Calculated properties

When a Si-for-Sb substitution (Si$_{Sb}$) (site 1 of 4) in Al$_{7}$P$_{2}$AsSb$_{4}$ (R3m) (1 in 16) is calculated with HSE06 (remark: doubtful), the net μ$_{spin}$ per cell is 0.000 μB and the largest on-site spin moment is 0.000 μB.

When the (010) face of Mn$_{6}$Ga$_{5}$Al (Cmmm) (5.7 Å film) is calculated with PBEsol (remark: doubtful), the spin polarization near the Fermi level is -4.47 %.

We ran GW (G0W0@HSE06) on wurtzite-derived Zn$_{2}$PN$_{3}$ and found that its calculated largest gap near E$_{F}$ is 4.653 eV and its calculated energy gap between occupied and unoccupied states is 4.653 eV. Experimentally, it has a band gap of 3.8 eV (powder, 295 K, diffuse reflectance).

We ran rVV10 on a two-dimensional structure of TaMoS$_{2}$Te$_{2}$ (Pm) (3 layers) and found that its energy of cleavage is 0.6 J m-2.

When the (10$\bar{1}$0) face of MgAu$_{2}$AgAl$_{2}$ (P$\bar{3}$m1) (11.6 Å film) is calculated with PBEsol (remark: doubtful), the electronic DOS in a window of about ±0.2 eV centered on the Fermi energy is 0.300 states/eV per atom.

We ran r2SCAN+SOC on a neutral N vacancy (site 1 of 5) in Ti2W4CN5 (P3m1) (48-atom cell, from the pure elements) (remark: doubtful: it includes the strain energy of another functional's geometry) and found that its E$_{f}$ is 0.2 eV.

When a Re-for-Pt substitution (Re$_{Pt}$) (10-fold site) in Pt$_{3}$Ge$_{2}$ (Cmcm) (1 in 18) is calculated with r²SCAN, the energy of substitution is 1.9 eV.

We ran LDA (VWN) on a Zn-for-Ga substitution (Zn$_{Ga}$) (10-fold site) in CaAg$_{6}$Ga$_{4}$ (P$\bar{6}$m2) (25% Zn) and found that its electronic DOS in a window of about ±0.4 eV centered on the Fermi energy is 0.359 states/eV per atom.

When a K-for-Ba substitution (K$_{Ba}$) in BaPtGaSn$_{2}$ (I4mm) (1 in 5) is calculated with HSE06, the electronic DOS in a window of about ±0.4 eV centered on the Fermi energy is 0.334 states/eV per atom.

We ran HSE06 on the (11$\bar{2}$0) face of ordered Cs$_{1.5}$Rb$_{0.5}$KSb (P3m1) (9.2 Å film) and found that its calculated smallest direct gap is 0.367 eV.

We ran PBEsol+DMFT on the (110) face of PdAuSn (I4mm) (7.5 Å film) and found that its largest long-lived d-shell local moment in the paramagnetic state is 0.010 μB, its maximum equal-time d-shell moment is 0.649 μB and its mass enhancement m*/m is 1.010.

When a neutral Al vacancy (8-fold site) in RhPt4Al5 (P4/m) (30-atom cell, from the pure elements) is calculated with HSE06 (remark: doubtful: it includes the strain energy of another functional's geometry), the E$_{f}$ is 1.7 eV.

We ran HSE06 on a Cd-for-Al substitution (Cd$_{Al}$) (site 1 of 2) in ordered In$_{1.5}$Al$_{0.5}$O$_{3}$ (R$\bar{3}$) (1 in 4) and found that its net μ$_{spin}$ per cell is 1 μB and its largest on-site spin moment is 0.110 μB.

We ran r2SCAN+SOC on a B-for-C substitution (B$_{C}$) (next to 4 Ge) in Ge$_{6}$Si$_{5}$C$_{3}$ (Cm) (1 in 6) and found that its electronic DOS in a window of about ±0.4 eV centered on the Fermi energy is 0.092 states/eV per atom.

When neutral antisite Nb on the Hf sublattice (Nb$_{Hf}$) in Hf$_{2}$NbC$_{3}$ (P$\bar{3}$m1) (24-atom cell) is calculated with LDA, the electronic DOS in a window of about ±0.4 eV centered on the Fermi energy is 0.268 states/eV per atom.

We ran PBEsol+DMFT on As substituting for Se (next to 3 Cr and 1 Mn) in Mn2Cr3AlSe8 (R-3m) (1 in 16) and found that its largest long-lived d-shell local moment in the paramagnetic state is 4.756 μB and its maximum equal-time d-shell moment is 4.784 μB.